Relaxed structures from a DFT study of interstitial W in In2O3 (Ia-3)

They can include metastable forms and reference structures, such as a clean host or a free molecule. Learned potentials proposed many of the starting structures, and made any amorphous part.

A periodic cell (In32O48W, charge +6), relaxed in DD-RSH-CAM with forces of up to 0.25 eV/Å left:
81
Lattice="0 0 -10.1568 0 10.1568 0 10.1568 0 0" pbc="T T T"
In 5.127 5.141 -10.152
O 3.116 1.343 -9.167
O 6.477 3.747 -9.172
O 1.397 6.41 -9.156
O 8.688 8.682 -9.153
W 1.124 1.113 -9.053
O 1.285 9.432 -8.997
O 9.444 1.157 -8.903
O 6.421 1.012 -8.778
O 1.011 3.092 -8.821
O 8.821 5.943 -8.768
O 6.055 6.501 -8.793
O 4.085 8.776 -8.809
O 3.75 4.131 -8.698
In 5.156 2.63 -7.876
In 10.044 7.459 -7.893
In 7.265 5.098 -7.591
In 7.935 10.108 -7.608
In 2.301 5.152 -7.536
In 3.179 10.074 -7.444
In 5.141 7.598 -7.244
O 1.357 1.005 -7.071
In 10.086 2.726 -6.994
O 3.792 6.087 -6.463
O 6.43 9.204 -6.5
O 4.139 1.469 -6.423
O 6.094 3.703 -6.385
O 8.799 4.2 -6.42
O 1.004 6.472 -6.42
O 9.193 8.748 -6.44
O 8.788 1.357 -6.095
O 1.479 3.745 -6.036
O 6.532 6.442 -6.049
O 3.755 8.791 -5.967
In 2.585 7.259 -5.067
In 7.611 7.949 -5.061
In 5.147 0.015 -5.047
In 2.64 2.292 -5.018
In 7.606 2.923 -5.035
In 0.023 5.121 -5.026
In 5.14 5.132 -5.035
In 10.073 10.123 -5.027
O 1.407 8.814 -4.221
O 6.51 1.374 -4.121
O 3.712 3.784 -4.081
O 8.745 6.424 -4.115
O 1.018 1.39 -3.757
O 3.754 0.996 -3.695
O 9.212 3.668 -3.745
O 1.382 6.047 -3.665
O 4.127 6.524 -3.725
O 6.059 8.738 -3.744
O 6.45 4.119 -3.644
O 8.818 9.181 -3.605
In 0.017 7.55 -2.993
In 5.107 2.578 -2.911
In 2.28 10.038 -2.705
In 7.18 0.009 -2.617
In 2.931 5.133 -2.569
In 7.957 5.106 -2.564
In 10.117 2.56 -2.24
In 5.113 7.604 -2.217
O 8.693 1.014 -1.488
O 1.018 8.682 -1.48
O 5.952 1.399 -1.356
O 4.209 3.749 -1.378
O 1.366 4.074 -1.388
O 6.43 6.053 -1.43
O 9.188 6.561 -1.356
O 3.734 9.185 -1.419
O 8.756 3.727 -0.982
O 3.674 6.423 -0.963
O 6.569 8.813 -0.985
O 1.183 1.271 -0.735
In 9.607 9.603 -0.563
In 7.465 2.275 -0.133
In 2.736 3.167 -0.094
In 10.132 5.14 -0.102
In 2.566 7.928 -0.057
In 7.557 7.173 -0.001
In 5.143 10.069 -0.043

A periodic cell (In32O48W, charge +5, net moment 1 μB), relaxed in DD-RSH-CAM:
81
Lattice="0 0 -10.1568 0 10.1568 0 10.1568 0 0" pbc="T T T"
In 7.568 7.191 -10.15
In 5.125 5.138 -10.143
O 3.188 1.298 -9.18
O 6.48 3.748 -9.16
W 1.107 1.106 -9.058
O 1.405 6.413 -9.142
O 8.696 8.71 -9.142
O 0.985 3.178 -8.862
O 1.358 9.394 -8.885
O 6.415 1.021 -8.758
O 9.393 1.275 -8.805
O 8.825 5.965 -8.75
O 6.064 6.499 -8.786
O 4.111 8.756 -8.791
O 3.748 4.123 -8.706
In 5.13 2.619 -7.878
In 10.069 7.49 -7.894
In 7.263 5.101 -7.583
In 7.938 10.138 -7.586
In 2.286 5.13 -7.542
In 3.126 10.062 -7.446
In 5.142 7.602 -7.238
O 1.302 0.986 -6.982
In 10.062 2.716 -7.037
O 3.782 6.08 -6.463
O 6.434 9.21 -6.484
O 4.123 1.455 -6.414
O 6.08 3.699 -6.381
O 8.791 4.2 -6.411
O 1.003 6.479 -6.414
O 9.192 8.754 -6.435
O 8.758 1.371 -6.051
O 1.456 3.748 -6.04
O 6.529 6.447 -6.036
O 3.752 8.791 -5.962
In 2.581 7.263 -5.061
In 7.617 7.965 -5.053
In 10.105 10.143 -5.055
In 5.138 0.019 -5.039
In 2.62 2.285 -5.034
In 7.603 2.924 -5.021
In 0.02 5.124 -5.025
In 5.131 5.13 -5.032
O 1.413 8.824 -4.197
O 6.5 1.377 -4.099
O 3.7 3.781 -4.082
O 8.745 6.434 -4.102
O 3.749 1.003 -3.683
O 1.021 1.405 -3.748
O 9.211 3.679 -3.73
O 1.377 6.063 -3.663
O 4.127 6.528 -3.715
O 6.06 8.745 -3.729
O 6.448 4.127 -3.635
O 8.826 9.198 -3.614
In 0.012 7.568 -2.971
In 5.102 2.58 -2.9
In 2.269 10.068 -2.673
In 7.191 0.012 -2.594
In 2.925 5.141 -2.56
In 7.965 5.109 -2.546
In 10.138 2.576 -2.226
In 5.11 7.617 -2.198
O 8.713 1.02 -1.467
O 1.02 8.697 -1.451
O 4.201 3.752 -1.372
O 1.373 4.109 -1.404
O 6.434 6.06 -1.418
O 3.728 9.191 -1.409
O 5.967 1.413 -1.339
O 9.199 6.548 -1.337
O 8.754 3.728 -0.971
O 3.679 6.433 -0.952
O 6.549 8.826 -0.963
O 1.279 1.357 -0.767
In 9.652 9.652 -0.508
In 7.492 2.268 -0.094
In 2.72 3.125 -0.1
In 10.144 5.107 -0.058
In 2.577 7.937 -0.024
In 5.106 10.106 -0.019

A periodic cell (In32O48W, charge +4), relaxed in DD-RSH-CAM with forces of up to 0.11 eV/Å left:
81
Lattice="0 0 -10.1568 0 10.1568 0 10.1568 0 0" pbc="T T T"
In 7.559 7.194 -10.152
O 3.543 1.346 -9.204
O 6.452 3.748 -9.195
W 1.012 1.035 -9.136
O 1.373 6.507 -9.143
O 8.694 8.709 -9.122
O 6.521 1.016 -8.789
O 0.954 3.468 -8.835
O 6.057 6.493 -8.794
O 4.124 8.738 -8.791
O 1.501 9.473 -8.801
O 9.446 1.377 -8.656
O 3.747 4.174 -8.717
O 8.79 5.952 -8.749
In 5.091 2.574 -7.954
In 10.015 7.45 -7.872
In 2.217 5.094 -7.582
In 7.235 5.072 -7.593
In 7.93 10.145 -7.56
In 3.137 10.105 -7.449
In 5.115 7.586 -7.248
In 10.093 2.72 -7.02
O 1.328 0.958 -6.672
O 3.74 6.057 -6.487
O 6.425 9.191 -6.487
O 4.164 1.447 -6.408
O 6.051 3.672 -6.425
O 8.774 4.192 -6.41
O 0.969 6.453 -6.414
O 9.181 8.741 -6.43
O 8.737 1.371 -6.03
O 1.446 3.752 -5.997
O 6.506 6.432 -6.041
O 3.746 8.781 -5.977
In 5.14 0.006 -5.053
In 2.579 2.215 -5.07
In 5.094 5.095 -5.068
In 2.571 7.241 -5.088
In 7.611 7.954 -5.055
In 10.147 10.153 -5.083
In 7.581 2.915 -5.046
In 0.006 5.11 -5.018
O 1.414 8.79 -4.201
O 6.49 1.368 -4.108
O 3.674 3.74 -4.108
O 8.734 6.43 -4.097
O 3.747 0.97 -3.706
O 1.019 1.374 -3.652
O 9.192 3.675 -3.736
O 6.432 4.123 -3.656
O 1.369 6.056 -3.669
O 4.123 6.508 -3.73
O 6.064 8.735 -3.733
O 8.837 9.195 -3.617
In 0.011 7.557 -2.965
In 5.075 2.57 -2.924
In 2.29 10.019 -2.704
In 7.198 0.013 -2.607
In 2.916 5.116 -2.578
In 7.955 5.106 -2.55
In 10.147 2.599 -2.235
In 5.108 7.614 -2.208
O 8.718 1.039 -1.473
O 5.965 1.414 -1.376
O 4.193 3.752 -1.387
O 1.375 4.12 -1.421
O 6.431 6.065 -1.429
O 1.039 8.691 -1.447
O 3.735 9.182 -1.419
O 9.198 6.542 -1.326
O 8.744 3.731 -0.982
O 3.674 6.427 -0.972
O 6.549 8.836 -0.967
O 1.383 1.493 -0.7
In 9.634 9.634 -0.526
In 7.459 2.288 -0.142
In 2.729 3.131 -0.064
In 5.109 5.144 0
In 10.156 5.075 -0.016
In 2.6 7.93 -0.016
In 5.087 10.148 -0.008

A periodic cell (In32O48W, charge +3, net moment 1 μB), relaxed in DD-RSH-CAM with forces of up to 0.20 eV/Å left:
81
Lattice="0 0 -10.1568 0 10.1568 0 10.1568 0 0" pbc="T T T"
In 7.57 7.196 -10.151
In 5.124 5.128 -10.144
O 3.294 1.244 -9.214
O 6.485 3.746 -9.166
W 1.028 1.036 -9.137
O 1.414 6.419 -9.141
O 8.667 8.708 -9.116
O 0.945 3.261 -8.917
O 6.425 1.023 -8.751
O 6.067 6.487 -8.786
O 4.131 8.727 -8.788
O 1.435 9.371 -8.788
O 9.366 1.372 -8.724
O 3.756 4.118 -8.701
O 8.826 5.969 -8.745
In 5.12 2.596 -7.894
In 10.079 7.508 -7.904
In 2.271 5.123 -7.558
In 7.267 5.095 -7.587
In 7.934 10.151 -7.575
In 3.095 10.076 -7.46
In 5.136 7.604 -7.245
In 10.073 2.71 -7.071
O 1.254 0.964 -6.909
O 3.774 6.074 -6.467
O 6.428 9.209 -6.477
O 4.115 1.456 -6.407
O 6.072 3.693 -6.39
O 8.791 4.196 -6.414
O 0.998 6.487 -6.415
O 9.186 8.748 -6.431
O 8.735 1.377 -6.029
O 1.456 3.756 -6.047
O 6.524 6.447 -6.035
O 3.747 8.794 -5.969
In 10.136 0.002 -5.094
In 2.578 7.266 -5.067
In 7.623 7.972 -5.056
In 5.127 0.018 -5.042
In 2.602 2.272 -5.044
In 7.603 2.918 -5.028
In 0.018 5.125 -5.037
In 5.123 5.122 -5.04
O 1.416 8.823 -4.197
O 6.489 1.376 -4.097
O 3.695 3.773 -4.088
O 8.743 6.435 -4.103
O 3.747 0.997 -3.678
O 1.025 1.411 -3.735
O 9.208 3.689 -3.737
O 1.376 6.066 -3.672
O 4.128 6.523 -3.714
O 6.06 8.743 -3.728
O 6.447 4.127 -3.639
O 8.834 9.206 -3.63
In 0.011 7.571 -2.964
In 5.096 2.575 -2.895
In 2.264 10.068 -2.665
In 7.198 0.012 -2.591
In 2.917 5.134 -2.557
In 7.971 5.109 -2.541
In 10.146 2.59 -2.234
In 5.108 7.623 -2.19
O 8.716 1.043 -1.492
O 1.043 8.675 -1.452
O 4.196 3.747 -1.368
O 1.378 4.12 -1.427
O 6.435 6.06 -1.42
O 3.73 9.184 -1.417
O 5.973 1.417 -1.339
O 9.207 6.531 -1.328
O 8.747 3.73 -0.98
O 3.686 6.427 -0.954
O 6.532 8.834 -0.956
O 1.376 1.433 -0.773
In 9.646 9.646 -0.507
In 7.507 2.258 -0.086
In 2.717 3.096 -0.077
In 0.001 5.064 -0.024
In 2.587 7.933 -0.012
In 5.065 10.14 -0.004

A periodic cell (In32O48W, charge +2, net moment 2 μB), relaxed in DD-RSH-CAM with forces of up to 0.15 eV/Å left:
81
Lattice="0 0 -10.1568 0 10.1568 0 10.1568 0 0" pbc="T T T"
In 5.113 5.117 -10.155
O 3.282 1.272 -9.164
O 6.478 3.738 -9.172
O 1.418 6.385 -9.155
O 8.673 8.735 -9.147
W 1.11 1.164 -9.007
O 0.948 3.346 -8.877
O 6.407 1.014 -8.754
O 9.342 1.337 -8.837
O 6.063 6.482 -8.801
O 4.151 8.711 -8.795
O 1.377 9.273 -8.829
O 3.739 4.096 -8.74
O 8.828 5.995 -8.743
In 5.086 2.576 -7.907
In 10.13 7.561 -7.933
In 2.248 5.093 -7.584
In 7.254 5.093 -7.608
In 7.933 10.142 -7.602
In 3.086 9.983 -7.477
In 5.137 7.577 -7.247
In 10.016 2.749 -7.093
O 1.319 1.008 -6.99
O 3.759 6.046 -6.485
O 6.428 9.198 -6.485
O 4.097 1.405 -6.416
O 6.051 3.672 -6.403
O 8.754 4.214 -6.406
O 0.989 6.483 -6.422
O 9.187 8.76 -6.436
O 8.753 1.382 -6.066
O 1.421 3.741 -6.046
O 6.514 6.429 -6.041
O 3.748 8.754 -5.965
In 2.597 2.26 -5.061
In 5.106 5.104 -5.055
In 2.558 7.249 -5.073
In 7.614 7.96 -5.069
In 10.104 10.144 -5.065
In 5.118 0.003 -5.044
In 7.587 2.912 -5.032
In 0.006 5.125 -5.037
O 1.409 8.825 -4.192
O 6.494 1.358 -4.104
O 3.682 3.763 -4.101
O 8.73 6.43 -4.104
O 1.009 1.409 -3.778
O 3.741 0.99 -3.675
O 9.199 3.675 -3.738
O 1.362 6.061 -3.67
O 4.117 6.511 -3.727
O 6.051 8.731 -3.733
O 6.434 4.115 -3.647
O 8.814 9.19 -3.632
In 10.155 7.568 -2.961
In 5.091 2.559 -2.904
In 2.912 5.131 -2.566
In 2.24 10.094 -2.631
In 7.195 10.151 -2.583
In 7.961 5.093 -2.542
In 10.145 2.566 -2.228
In 5.09 7.614 -2.196
O 8.72 1.013 -1.487
O 1.024 8.666 -1.453
O 4.19 3.734 -1.389
O 1.371 4.111 -1.438
O 6.427 6.052 -1.426
O 3.725 9.186 -1.41
O 5.975 1.409 -1.34
O 9.196 6.52 -1.339
O 8.746 3.724 -0.981
O 3.673 6.426 -0.959
O 6.522 8.815 -0.966
O 1.298 1.343 -0.828
In 9.719 9.693 -0.467
In 7.52 2.247 -0.076
In 2.693 3.069 -0.132
In 10.148 5.073 -0.026
In 7.578 7.199 -0.002
In 2.563 7.939 -0.007
In 5.079 10.12 -0.012

A periodic cell (In32O48W, charge +2), relaxed in DD-RSH-CAM with forces of up to 0.13 eV/Å left:
81
Lattice="0 0 -10.1568 0 10.1568 0 10.1568 0 0" pbc="T T T"
In 7.572 7.199 -10.15
In 5.125 5.125 -10.148
O 3.358 1.26 -9.208
O 6.486 3.748 -9.17
W 1.002 1.018 -9.149
O 1.413 6.424 -9.137
O 8.662 8.713 -9.1
O 0.945 3.299 -8.913
O 6.063 6.49 -8.789
O 4.119 8.724 -8.785
O 1.439 9.383 -8.781
O 6.434 1.025 -8.75
O 9.371 1.389 -8.723
O 3.759 4.126 -8.701
O 8.822 5.966 -8.747
In 5.115 2.59 -7.902
In 10.069 7.506 -7.9
In 2.267 5.124 -7.563
In 7.262 5.093 -7.59
In 7.923 10.145 -7.572
In 3.096 10.088 -7.458
In 5.13 7.603 -7.246
In 10.082 2.716 -7.068
O 1.252 0.959 -6.873
O 3.772 6.074 -6.467
O 6.419 9.206 -6.473
O 4.118 1.459 -6.398
O 6.068 3.69 -6.394
O 8.79 4.197 -6.421
O 0.995 6.491 -6.411
O 9.183 8.748 -6.424
O 8.731 1.38 -6.041
O 1.459 3.762 -6.043
O 6.522 6.444 -6.037
O 3.738 8.796 -5.971
In 10.139 0.005 -5.098
In 2.576 7.266 -5.066
In 7.621 7.971 -5.055
In 5.123 0.015 -5.037
In 2.599 2.268 -5.042
In 7.6 2.917 -5.034
In 0.014 5.127 -5.038
In 5.12 5.12 -5.043
O 1.414 8.822 -4.197
O 6.491 1.373 -4.1
O 3.693 3.772 -4.089
O 8.74 6.436 -4.101
O 3.75 0.995 -3.672
O 1.027 1.411 -3.735
O 9.205 3.69 -3.746
O 1.374 6.062 -3.67
O 4.126 6.521 -3.716
O 6.06 8.741 -3.728
O 6.445 4.126 -3.641
O 8.835 9.208 -3.63
In 0.011 7.572 -2.961
In 5.097 2.574 -2.896
In 2.267 10.062 -2.662
In 7.202 0.012 -2.591
In 2.916 5.129 -2.558
In 7.97 5.108 -2.54
In 10.143 2.591 -2.244
In 5.108 7.623 -2.192
O 8.722 1.06 -1.501
O 4.195 3.739 -1.367
O 1.382 4.108 -1.431
O 6.435 6.061 -1.422
O 1.06 8.664 -1.447
O 3.74 9.181 -1.416
O 5.973 1.415 -1.343
O 9.21 6.531 -1.326
O 8.747 3.738 -0.982
O 3.688 6.418 -0.957
O 6.534 8.836 -0.953
O 1.395 1.426 -0.766
In 9.624 9.622 -0.535
In 7.507 2.262 -0.094
In 2.718 3.09 -0.069
In 0.005 5.06 -0.021
In 2.59 7.923 -0.018
In 5.065 10.144 0

A periodic cell (In32O48W, charge +3, net moment 3 μB), relaxed in DD-RSH-CAM with forces of up to 0.11 eV/Å left:
81
Lattice="0 0 -10.1568 0 10.1568 0 10.1568 0 0" pbc="T T T"
In 5.133 5.136 -10.15
O 3.375 1.315 -9.201
O 6.488 3.744 -9.168
O 1.411 6.394 -9.151
O 8.685 8.715 -9.146
W 1.193 1.188 -9.016
O 1.353 9.352 -8.885
O 9.291 1.335 -8.78
O 1.018 3.202 -8.822
O 6.069 6.501 -8.795
O 4.119 8.736 -8.785
O 6.399 1.01 -8.741
O 3.747 4.132 -8.736
O 8.83 5.976 -8.749
In 5.099 2.586 -7.913
In 10.098 7.531 -7.918
In 7.95 0.002 -7.596
In 2.264 5.106 -7.558
In 7.253 5.094 -7.599
In 3.096 10.04 -7.467
In 5.138 7.6 -7.244
In 9.99 2.694 -7.058
O 1.297 1.007 -6.888
O 3.767 6.067 -6.475
O 6.437 9.208 -6.485
O 4.108 1.429 -6.413
O 6.052 3.682 -6.399
O 8.76 4.203 -6.407
O 0.995 6.489 -6.419
O 9.198 8.761 -6.438
O 1.412 3.747 -6.051
O 8.727 1.372 -6.004
O 6.517 6.441 -6.041
O 3.742 8.78 -5.968
In 2.59 2.263 -5.063
In 5.111 5.114 -5.051
In 2.566 7.263 -5.066
In 7.618 7.971 -5.066
In 10.118 10.151 -5.066
In 5.128 0.014 -5.041
In 7.582 2.922 -5.019
In 0.01 5.123 -5.034
O 1.414 8.828 -4.184
O 6.492 1.367 -4.091
O 3.681 3.767 -4.101
O 8.738 6.435 -4.107
O 3.744 0.998 -3.676
O 1.018 1.41 -3.749
O 9.204 3.68 -3.723
O 1.365 6.065 -3.662
O 4.122 6.523 -3.723
O 6.057 8.744 -3.728
O 6.437 4.128 -3.644
O 8.816 9.197 -3.637
In 10.154 7.585 -2.962
In 5.103 2.562 -2.901
In 7.207 0.005 -2.574
In 2.92 5.139 -2.57
In 2.252 10.09 -2.639
In 7.966 5.098 -2.543
In 10.147 2.562 -2.218
In 5.099 7.626 -2.195
O 8.743 1.008 -1.474
O 4.219 3.764 -1.402
O 1.388 4.101 -1.4
O 6.437 6.064 -1.425
O 1.011 8.687 -1.444
O 3.725 9.194 -1.407
O 6.004 1.426 -1.328
O 9.194 6.53 -1.347
O 8.771 3.726 -0.964
O 3.678 6.436 -0.958
O 6.52 8.826 -0.962
O 1.331 1.327 -0.802
In 9.735 9.728 -0.413
In 2.756 3.087 -0.138
In 10.148 5.108 -0.056
In 7.567 2.234 -0.027
In 7.577 7.21 -0.005
In 2.57 7.947 -0.014
In 5.085 10.141 -0.011
